Computed values

Crystal & Symmetry & System & Theory & Remark & Theoretical band gap [eV] & measured \\
\hline
K2FeGe3Se8 & P2_1 & lattice parameters and atomic positions from r2SCAN+rVV10 & B3LYP & - & 2.4 & band gap = 1.95 eV (monoclinic) \\
tetragonal platinum(II) sulfide & - & based on the r2SCAN crystal structure & G0W0 from HSE06 & - & 1.8 & band gap = 0.64 eV (thermal gap) \\
magnesium plumbide (Mg2Pb) & Fm-3m & - & B3LYP & - & 0.5 & - \\
B1 silver bromide & - & - & HSE06+D3 & - & 2.0 & band gap = 2.68 eV (4.2 K, analysis of the indirect optical absorption edge) \\
hercynite (iron aluminate) & - & - & vdW-DF-cx & - & 0.0 & - \\
Li2GeO3 & Cmc21 & - & r²SCAN & - & 4.5 & optical gap = 6.0 eV \\
mercury(II) chloride (HgCl2) & Pnma & - & HSE06, corrected for spin-orbit coupling & it relaxed far from the starting structure & 4.4 & band gap = 4.4 eV \\
CsLu7Se11 & Cmce & on the r2SCAN+rVV10 structure & HISS & - & 2.6 & - \\
cesium tin iodide (CsSnI3) & Pnma & - & optB86b-vdW & it relaxed far from the starting structure & 0.8 & - \\
zincospiroffite (Zn2Te3O8) & - & - & revPBE & it relaxed far from the starting structure & 3.4 & band gap = 3.75 eV (single crystal, optical absorption) \\
Rb2In2(Te4O10)(TeO3)2 & P-1 & - & PBE0 & - & 5.1 & - \\
Pb3Bi(PO4)3 & Cc & - & optB88-vdW & - & 3.7 & - \\